| Compound | Symmetry | Functional | V/N [Å³ per atom] | measured |
|---|---|---|---|---|
| tetragonal Ta5O7 | P4/mmm | r2SCAN+rVV10 | 12 | - |
| ZrO2 | P21/m | r2SCAN+rVV10 | 12 | ZrO2 (P21/c): volume = 11.70 Å³/atom (diffraction) |
| Co3Al4 | R-3m | r2SCAN | 13 | - |
| triclinic InTaF3 | P1 | r2SCAN | 18 | - |
| monoclinic ordered Zr0.5Ti0.5O2 | P2/c | r2SCAN+U | 11 | - |
| rhombohedral MgGe2VO6 | R-3 | r2SCAN+U | 10 | - |
| GeV2S7 | P-1 | r2SCAN+rVV10 | 21 | - |
| ZrNbWN5 | C2/m | r2SCAN | 13 | - |
| Y2MnNi | I41md | r2SCAN | 22 | - |
| TaZn | Imma | r2SCAN | 16 | - |
| monoclinic Rb6Cu4Pd5S12 | C2/m | r2SCAN+rVV10 | 24 | - |
| CaFe2O4-type SrY2O4 | - | r2SCAN | 15 | volume = 14.58 Å³/atom (diffraction) |
| triclinic BeSnBi2 | P-1 | r2SCAN+rVV10 | 28 | - |
| orthorhombic Mg4Mn3Ga3 | Cmmm | r2SCAN | 18 | - |
| BiCoGeO5 | P21/c | r2SCAN+U+rVV10 | 12 | - |
| tetragonal TiSn2As4 | I-4 | r2SCAN+rVV10 | 26 | - |
| monoclinic NiTeSe5 | P2_1 | r2SCAN+rVV10 | 25 | - |
| orthorhombic BaPbO3 | - | r2SCAN | 16 | volume = 15.44 Å³/atom (diffraction) |
| orthorhombic Zn3NiS5 | Cmc2_1 | r2SCAN+rVV10 | 18 | - |
| tetragonal Cu3In2Ga3P2S6 | I-42m | r2SCAN+rVV10 | 20 | - |
| orthorhombic Ca3AlAs3 | Pnma | r2SCAN | 25 | - |
| tetragonal Th3Zr2Sb2S | P4/mmm | r2SCAN | 27 | - |
| Pd3B2 | P63/mmc | r2SCAN | 12 | - |
| orthorhombic Sc2SnO4 | Immm | r2SCAN+rVV10 | 13 | - |